First-principles data

| crystal | symmetry | system | functional | remark | result | measured |
|---|---|---|---|---|---|---|
| CeRu2As2 (cerium ruthenium arsenide) | I4/mmm | - | PBEsol+SOC | - | density of states within about 0.2 eV of the Fermi level 1.347 states/eV per atom; largest spin moment on one atom 0.422 μB; largest orbital moment on one atom, in size 0.355 μB | - |
| intermetallic Ni2Cu2Zn | R-3m | - | optB88-vdW | - | density of states within about 0.2 eV of the Fermi level 0.916 states/eV per atom; spin polarisation near the Fermi level -54.70 %; largest spin moment on one atom 0.386 μB | - |
| MnMoP2 (manganese molybdenum phosphide) | P63/mmc | - | r2SCAN-L | - | density of states within about 0.2 eV of the Fermi level 0.517 states/eV per atom; spin polarisation near the Fermi level -15.21 %; largest spin moment on one atom 2.250 μB | - |
| C3 Hf4 Se1 | Cmmm | - | rSCAN | - | density of states within about 0.2 eV of the Fermi level 0.233 states/eV per atom | - |
| Pt4GeTe5 | R-3m | +2.4% biaxial strain in the (11-20) plane, other dimensions held | HISS | - | density of states within about 0.2 eV of the Fermi level 0.393 states/eV per atom | - |
| HfMoW2Si4 (hafnium molybdenum tungsten silicide) | Pmmm | - | rMS-RPBEl | - | density of states within about 0.2 eV of the Fermi level 0.574 states/eV per atom | - |
| TiPtTe4 (titanium platinum telluride) | P2/m | - | r2SCAN+D3(BJ) | - | density of states within about 0.2 eV of the Fermi level 0.519 states/eV per atom | - |
| YFe2Ge2 (yttrium iron germanide) | I4/mmm | - | r2SCAN+SOC | - | density of states within about 0.2 eV of the Fermi level 0.344 states/eV per atom; largest spin moment on one atom 2.755 μB; largest orbital moment on one atom, in size 0.062 μB | - |
| FeZnPb2O6 | R3 | +3% uniaxial strain along [0001] | vdW-DF-cx | - | density of states within about 0.2 eV of the Fermi level 0.233 states/eV per atom; spin polarisation near the Fermi level -24.08 %; largest spin moment on one atom 1.899 μB | - |
| intermetallic YGa3 | Pm-3m | under biaxial strain of -1% in the (001) plane | LAK | - | density of states within about 0.2 eV of the Fermi level 0.389 states/eV per atom; mean Fermi velocity 7.597 10⁵ m/s | - |
| Ti2Cr | I4/mmm | +3% biaxial strain in the (001) plane | LDA | - | density of states within about 0.2 eV of the Fermi level 1.793 states/eV per atom; mean Fermi velocity 2.373 10⁵ m/s; energy relative to the unstrained cell 17.34 meV/atom; mean in-plane stress, positive in tension 6.654 GPa | - |
| L21 MnCo2Ge | - | under biaxial strain of +1.6% in the (001) plane | GGA-PBEsol | - | density of states within about 0.2 eV of the Fermi level 0.326 states/eV per atom; mean Fermi velocity 4.972 10⁵ m/s; spin polarisation near the Fermi level 95.58 %; largest spin moment on one atom 3.010 μB; energy relative to the unstrained cell 4.738 meV/atom; mean in-plane stress, positive in tension 4.232 GPa | unstrained MnCo2Ge (Fm-3m): ordered moment = 3.25 μB (for Mn, XMCD) |
| As1 B1 Ga1 Sb1 | Pmm2 | - | v2-sregTM | - | density of states within about 0.2 eV of the Fermi level 0.036 states/eV per atom | - |
| HfNbMoS6 (hafnium niobium molybdenum sulfide) | R3 | - | LDA | not the ground state | density of states within about 0.2 eV of the Fermi level 0.690 states/eV per atom; largest spin moment on one atom 0.000 μB | - |
| C2 Se1 Sn4 Te1 | P-6m2 | - | GGA-PBEsol | - | density of states within about 0.2 eV of the Fermi level 0.402 states/eV per atom | - |
| intermetallic TiCrAl6 | P4/mmm | - | LDA+SOC | - | density of states within about 0.2 eV of the Fermi level 0.595 states/eV per atom; largest spin moment on one atom 1.167 μB; largest orbital moment on one atom, in size 0.011 μB | - |
| TiIr2B4 (titanium iridium boride) | Immm | - | GGA-PBEsol | - | density of states within about 0.2 eV of the Fermi level 0.317 states/eV per atom | - |
| intermetallic Cu2Ag7 | P-31m | - | rMS-RPBEl | - | density of states within about 0.2 eV of the Fermi level 0.240 states/eV per atom | - |
| BaHgSb2 (barium mercury antimonide) | P4/nmm | - | LDA | doubtful | density of states within about 0.2 eV of the Fermi level 0.240 states/eV per atom | - |
| GaAuTe2 (gallium gold telluride) | R-3m | using the ScAuTe2 cell parameters | GGA-PBEsol | - | density of states within about 0.2 eV of the Fermi level 0.542 states/eV per atom; mean Fermi velocity 8.211 10⁵ m/s | - |
| intermetallic W8Co | I4/mmm | using the V8Co cell parameters | GGA-PBEsol | - | density of states within about 0.2 eV of the Fermi level 0.812 states/eV per atom; spin polarisation near the Fermi level -7.81 %; largest spin moment on one atom 0.609 μB | - |
| intermetallic Ni3Cu5 | P4mm | - | rev-vdW-DF2 | - | density of states within about 0.2 eV of the Fermi level 0.886 states/eV per atom | - |
| HfAlGe (hafnium aluminum germanide) | Cmcm | under biaxial strain of -0.75% in the (001) plane | LDA (VWN) | - | density of states within about 0.2 eV of the Fermi level 0.439 states/eV per atom | - |
| FrHgCu2S2 (francium mercury copper sulfide) | C2/m | - | HSE | - | density of states within about 0.2 eV of the Fermi level 0.337 states/eV per atom | - |